Simulation summary

Sc3Ag4Al4 [Immm], (101) surface | LDA | surface energy 1.46 J/m²
magnesium copper germanide Mg₂Cu₃Ge [#194] | r²SCAN | modulus of rigidity (G) 63 GPa | E-modulus 158 GPa
TiTaSi [P-62m] | r²SCAN | computed electronic band gap 0.00 eV
scandium iron silicide ScFeSi [#62], (201) surface | r²SCAN | work function Φ 3.88 eV
LaMn2Si2 [I4/mmm], (104) surface | r²SCAN | surface energy 1.31 J/m²
barium copper sulfide BaCu₃S₃ [#63] | HSE | net spin moment 0.00 μB per atom
silver metagermanate [#19] | an optimally tuned hybrid with spin-orbit coupling | computed electronic band gap 2.31 eV [experiment: Ag2GeO3 (phase not stated): band gap = 1.8 eV]
Li2ZrTeO6 [R3] | G0W0 from r2SCAN | computed direct–fundamental quasiparticle gap difference (G₀W₀, electron–hole interaction neglected) 0.35 eV
CsCdAuS2 [Cmme] | r²SCAN | modulus of rigidity (G) 8 GPa | E-modulus 21 GPa
Ba-Rh-Sn compound Ba₃Rh₄Sn₄ [#217] | r²SCAN | atomic volume 25.6 Å^3/atom
Fe-Ir compound FeIr₅ [#65] | r²SCAN | max. atomic moment 3.19 μ_B | volume magnetization μ_0M 0.00 T | absolute DOS spin polarization at E_F 0.00 % | energy change from FM to the most stable non-FM ordering -102 meV per magnetic atom
AlCNSi(01-13) slab [#156] | GGA-PBEsol (remark: may be polar) | surface energy 2.93 J/m²
IS₈Si₂Tb₃ [#15] | r²SCAN | atomic volume 22.6 Å^3/atom [experiment: volume = 22.37 Å³/atom (diffraction)]
thulium bismuth telluride TmBiTe₃ [#160] | r2SCAN+D4 | ΔE_f -0.93 eV/atom
magnesium zinc oxide MgZn₃O₄ [#31], (010) surface, on: cation | r²SCAN | adsorption energy for H₂O bound to a cationic metal or metalloid centre -1.16 eV | adsorption energy for NH₃ bound to a cationic metal or metalloid centre -1.28 eV | adsorption energy difference (H₂O minus NH₃) at a metal or metalloid cation site 0.12 eV
vanadium molybdenum silicide VMo₄Si₃ [#140], (101) surface | r²SCAN | surface energy 2.55 J/m²